[GGA-PBE] tetragonal TiRhCoAl in P4mm: cell volume per atom = 13 Å3/atom
[GGA-PBE] hexagonal Ga₂CS in P6₃/mmc (remark: doubtful: it includes the strain energy of another functional's geometry): E_f = 0.3 eV atom⁻¹
[LDA] tetragonal ordered K₂Te₀.₅Se₀.₅ in P4/mmm: calculated bandgap energy = 2.0 eV
[r²SCAN] tetragonal Ba₂BeN₂ in I4/mmm (remark: doubtful): harmonic mean of the directional hole effective masses = 0.882 mₑ
[GGA-PBEsol] tetragonal Ga₂AlN₃ in I4̄m2, fixed In₂AlN₃ cell: harmonic mean of the directional hole effective masses = 0.274 mₑ
[GGA-PBEsol] B2 CoAl in Pm3̄m, biaxial ε∥ = -1%, (001) plane: ρab (phonon-limited, 300 K) = 3.983 uOhm cm, phonon contribution to the c-axis resistivity at 300 K = 3.760 uOhm cm, electron-phonon coupling parameter = 0.066, 300 K electron mean free path = 62.52 nm; vs observed: unstrained CoAl (Pm-3m): resistivity = 16.6 μΩ cm
[GGA-PBE] CaF2-type CoSi₂: DOS near EF (about ±0.2 eV) = 0.354 states/eV per atom, mean carrier speed at the Fermi energy = 7.314 10⁵ m/s
[GGA-PBEsol] L12-ordered AgAu₃: E_f = -0.1 eV atom⁻¹
[GGA-PBEsol] fergusonite LaNbO₄: length of lattice vector a = 7.237 Å, length of lattice vector b = 11.41 Å, c lattice constant = 5.151 Å, volumetric mass density = 6.043 g cm⁻³, average nearest-neighbor distance = 1.974 Å, ∠(a, c) of the conventional cell = 130.1 deg; vs observed: a = 7.358, b = 11.538, c = 5.213 Å (single crystal, single-crystal X-ray diffraction, on the paper's own axes), density = 5.906 g/cm³ (monoclinic, powder, X-ray density, XRD unit cell)
[GGA-PBEsol] tetragonal ordered Sc₀.₅Al₀.₅N in P4/mmm, +1.2% [110] uniaxial strain: cell volume per atom = 10 Å3/atom
[MACE-MPA-0 (machine-learned potential)] WNbMo2 in Fm-3m: cell volume per atom = 16 Å3/atom
[PBE+D3] rhombohedral ordered Mg₀.₅Zn₀.₅O in R3m, biaxial ε∥ = +0.75%, (0001) plane: energy difference ΔE with respect to the unstrained lattice = 0.912 meV per atom, mean in-plane stress (negative in compression) = 1.799 GPa
[LDA] cubic MgIn₂S₄ in Fd3̄m (remark: doubtful): harmonic mean of the directional hole effective masses = 0.704 mₑ
[GGA-PBEsol] hcp Li in P63/mmc: DOS near EF (about ±0.4 eV) = 0.473 states/eV per atom, modulus of rigidity (Hill average) = 5.83 GPa, VRH Young's modulus = 15.32 GPa, C11 = 20.70 GPa, C12 = 12.92 GPa, C13 = 6.64 GPa; vs observed: Li (Im-3m): shear modulus = 4.4 GPa (Voigt-Reuss-Hill average of measured elastic constants); Li (bcc, Im-3m): Young's modulus = 11.7 GPa
[PW91] Na in Im-3m, at 4 GPa: DOS near EF (about ±0.2 eV) = 0.390 states/eV per atom, mean carrier speed at the Fermi energy = 11.38 10⁵ m/s, direction-averaged Drude plasma frequency = 6.897 eV, product of resistivity and electron mean free path, averaged over directions = 11.45 10⁻¹⁶ Ω m²; vs observed: Na (bcc, Im-3m) at ambient pressure: plasma energy = 5.71 eV (optical)
[GGA-PBEsol] zinc-blende BeSe in F-43m: harmonic mean of the directional hole effective masses = 0.351 mₑ, modulus of rigidity (Hill average) = 53.61 GPa, VRH Young's modulus = 131.3 GPa, C11 = 130.7 GPa, C12 = 53.67 GPa